ordered GeS0.5Se0.5, isolated sheet; HSE06; calculated electronic band gap: 1.49 eV
TiWSe2Te2 (#187); PBE+D3(BJ); volume per atom: 22.4 Å3/atom
ordered TiSi0.625Ge0.375 (#12), -3% biaxial strain in (100), no Poisson relaxation; PBE (remark: doubtful: the average over energy may be far from the value at the Fermi level itself, and can even change the other way); N(E) within ~0.4 eV of E_F: 0.531 states/eV per atom
Si3C2 (#160), -4.5% biaxial strain parallel to (0001); rev-vdW-DF2; calculated electronic band gap: 0.00 eV
β-GaSe; HSE06@PBE; calculated electronic band gap: 1.56 eV; vs lab value: band gap 2.01 eV (295 K, photoluminescence peak)
MoTiS4 (#187), using the ZrMoS4 cell parameters; LDA (remark: doubtful); N(E) within ~0.2 eV of E_F: 0.264 states/eV per atom
ordered Sc0.5Ga0.5N (#166); PBE; cell length a: 3.142 Å; lattice parameter c: 14.95 Å; mass density: 5.562 g/cm3; nearest-neighbor distance averaged over all atoms: 2.188 Å
PdCoFe (#156), +2% strain applied along the [0001] axis; EAM (force field); strain energy per atom: 3.378 meV per atom; σ (uniaxial, tension positive): 4.274 GPa
ordered Ga0.5Al0.5As0.5Sb0.5 (#156); MACE-MPA-0 (machine-learned potential); lowest zone-centre optic mode frequency (negative when imaginary): 25.07 cm⁻¹
InGa2Al3N6 (P3m1), -2.4% biaxial strain in the (10-10) plane, other dimensions held; r2SCAN; static dielectric constant ε_0: 8.9
GaInO3 (#8), +1.6% strain applied along the [001] axis; PBE; effective mass of electrons: 0.18 mₑ
TiHf2N3 (#12); PET-OMat-S (machine-learned potential); volume per atom: 11.1 Å3/atom
Pd (#229); EAM (force field) (remark: doubtful: the cell is unstable against strain in DFT); VRH shear modulus G: 24.38 GPa; aggregate Young's modulus Y (VRH): 70.22 GPa; vs lab value: Pd (Fm-3m): Young's modulus 112 GPa (in tension); Pd (fcc, Fm-3m): shear modulus 43.5 GPa
Sn2GeSiO8 (I-4); PBEsol; effective mass of electrons: 0.18 mₑ
2H-SiC (#186); HSE06@PBE; calculated direct band gap: 5.041 eV; vs lab value: SiC (3C, F-43m): smallest direct gap 6.0 eV (298 K)
CaCuO2 (P4/mmm); SevenNet-l3i5 (machine-learned potential); volume per atom: 12.0 Å3/atom
Pb2RuSnO6 (P4/mmm); SevenNet-0 (machine-learned potential); volume per atom: 13.5 Å3/atom
cubic TiSrO3 (#221), using the BaTiO3 cell parameters; PBEsol; lowest zone-centre optic mode frequency (negative when imaginary): -190.3 cm⁻¹
Hf2ZrBa3O9 (#123), -0.5% biaxial strain parallel to (001); PBEsol; strain energy per atom: 1.016 meV per atom; half-trace of the in-plane stress tensor (compression negative): -1.985 GPa
LaBaLiTeO6 (#216); r2SCAN+D4; calculated direct band gap: 4.037 eV
SnSi2Ge3 (P3m1), -0.5% uniaxial strain along [1-100]; PBEsol; mean transverse strain ε_trans: 0.100 %
CrNbN2 (#187), using the NbVN2 cell parameters; LAK; N(E) within ~0.2 eV of E_F: 0.530 states/eV per atom; avg. Fermi velocity v_F: 1.820 10⁵ m/s; spin polarization near the Fermi level: 85.84 %; highest spin moment of any atom: 1.120 Bohr magnetons
TiO2 (#62), +3% biaxial strain in (001), no Poisson relaxation; PET-OMat-S (machine-learned potential); strain energy per atom: 20.63 meV per atom; half-trace of the in-plane stress tensor (compression negative): 6.590 GPa
Mn6CrSbO12 (#12); PBE+U; volume per atom: 10.8 Å3/atom